Simulation summary

Compound & Symmetry & Case & Functional & Remark & Highest zone-center phonon [cm-1] & observed \\
\hline
Hf2GaBi3 & P-4m2, No. 115 & (001) biaxial strain, ε = -1.5% & GGA-PBEsol & without LO-TO splitting & 188 & - \\
CaSn2Te3 & Immm, No. 71 & - & r²SCAN & without LO-TO splitting & 170 & - \\
LiLu2O3H & Immm, No. 71 & - & MACE-MPA-0 (machine-learned potential) & without LO-TO splitting & 1750 & - \\
HfTaB4 & Pmmm, No. 47 & - & HSE & without LO-TO splitting & 808 & - \\
SbAsN6 & R3 & +1.5% uniaxial strain along [11-20], other dimensions held & GGA-PBEsol & without LO-TO splitting & 913 & - \\
ordered Sn0.25Ge0.125Si0.625 & Cmm2, No. 35 & - & r²SCAN & without LO-TO splitting & 454 & - \\
Al4Pb & I4/m, No. 87 & - & GGA-PBEsol & without LO-TO splitting & 262 & - \\
VNbMo6 & P4/mmm, No. 123 & - & GGA-PBEsol & without LO-TO splitting & 282 & - \\
HgGa4P4Se & R3m, No. 160 & (0001) in-plane biaxial strain of +1.5%, no out-of-plane cell relaxation & PET-MAD-S 1.6 (machine-learned potential) & without LO-TO splitting & 367 & - \\
SrMgPdGe2 & I-4m2, No. 119 & [100], [001] shear strain component = +4.5% & GGA-PBEsol & without LO-TO splitting & 286 & - \\
InCdSb & P63mc & - & PET-MAD-S 1.6 (machine-learned potential) & without LO-TO splitting & 125 & - \\
SrY2F8 & C2/m & -1.5% uniaxial strain along [001], other dimensions held & GGA-PBEsol & without LO-TO splitting & 455 & - \\
TiTaMoRu3 & P3m1 & - & PET-MAD-S 1.6 (machine-learned potential) & without LO-TO splitting & 224 & - \\
Na2LiInBr2Cl4 & P1, No. 1 & uniaxial strain ∥ [100]: +1.6%, transverse dimensions constant & GGA-PBEsol & without LO-TO splitting & 268 & - \\
cubic Laves phase NbCr2 & - & uniaxial strain ε = -0.8% along [001] & r²SCAN & without LO-TO splitting & 409 & - \\
HgBe3Te4 & Amm2 & - & HSE & without LO-TO splitting & 487 & - \\
delafossite ScCuO2 & R-3m, No. 166 & - & GGA-PBEsol & without LO-TO splitting & 693 & - \\
ScAgGa & P-6m2, No. 187 & - & r²SCAN & without LO-TO splitting & 211 & - \\
MgBe2SeS2 & Cc, No. 9 & uniaxial strain ε = -2.4% along [001] & SG4 & without LO-TO splitting & 574 & - \\
Sc2IrCu & Fm-3m & +2.4% biaxial strain in the (110) plane & HSE & without LO-TO splitting & 275 & - \\
CsSnFBr2 & P21/m, No. 11 & under an applied pressure of 3 GPa & GGA-PBEsol & without LO-TO splitting & 426 & - \\
CaNi4O8 & R-3m & +1.5% biaxial strain in the (0001) plane & r²SCAN & without LO-TO splitting & 629 & - \\
Ti7Ge & Pm-3, No. 200 & - & PET-OMat-S (machine-learned potential) & without LO-TO splitting & 295 & - \\
tetragonal KN3 & I4/mcm & -3% uniaxial strain along [100], other dimensions held & GGA-PBEsol & without LO-TO splitting & 2107 & unstrained KN3 (I4/mcm): highest zone-centre phonon = 2030 cm⁻¹ (powder, IR spectroscopy) \\